Simulation summary

Q: What does PBE give for Zr3CN2 (space group P6_322, #182)?
A: The calculated band gap is 0.00 eV.

Task: estimate the r2SCAN result for substitutional B on the C site (site 1 of 2) in ordered Si2.5Ge0.5C2 (space group Imm2, #44) (25% B doping).
Answer: lattice constant a 3.119 Å, lattice constant b 16.71 Å, lattice constant c 4.743 Å, mean distance from the doped site to its 4 nearest neighbours 2.014 Å and change in volume per atom 3.705 %

Q: What does PBE give for a neutral vacant N site (next to 1 Al, 1 Ga and 2 Sc) in Sc2GaAl3N6 (space group Cm, #8) (36-atom cell, chemical potentials of the pure elements) (remark: doubtful: it includes the strain energy of another functional's geometry)?
A: The defect formation energy is 3.31 eV.

Task: estimate the PBEsol result for the (11-20) facet of InBP2 (space group R3m, #160) (t_film = 5.4 Å).
Answer: electron affinity 4.10 eV

Q: What does LDA give for HfZr2N3 (space group P2/m, #10)?
A: The density of states within about 0.4 eV of the Fermi level is 0.319 states/eV per atom.

Q: What does PET-OMat-S (machine-learned potential) give for the (010) facet of CSi7 (space group Cm, #8) (t_film = 7.3 Å)?
A: The surface energy is 1.21 J/m2.

Q: What does AM05 give for neutral interstitial Li in BiFe2AlO6 (space group R3, #146) (40-site supercell)?
A: The calculated widest gap near the Fermi level is 0.355 eV and the calculated gap between filled and empty levels is 0.000 eV.

Q: What does rev-vdW-DF2 give for an atomically thin sheet of SnSSe (space group C2/m, #12) (layer count 2)?
A: The calculated band gap is 0.76 eV.
In the lab, SnSSe (alloy, P-3m1) shows a band gap of 1.59 eV (nanostructure, diffuse reflectance).

Q: What does PBE give for PdAuSn8 (space group C222, #21) (remark: doubtful: it includes the strain energy of another functional's geometry)?
A: The energy of formation is -0.08 eV/atom.

Task: estimate the LDA result for an atomically thin sheet of epsilon-InSe (1L) (remark: doubtful: it includes the strain energy of another functional's geometry).
Answer: energy of formation -0.43 eV/atom

Q: What does PBE give for the (001) surface of NaH (space group Fm-3m) (16.8 Å film)?
A: The electron affinity is 0.93 eV.

Q: What does PBE give for substitutional Sb on the Sn site (site 2 of 3) in ordered Sn0.5Ge0.5 (space group P3m1, #156) (substituted fraction x = 1/12)?
A: The density of states within about 0.4 eV of the Fermi level is 0.175 states/eV per atom.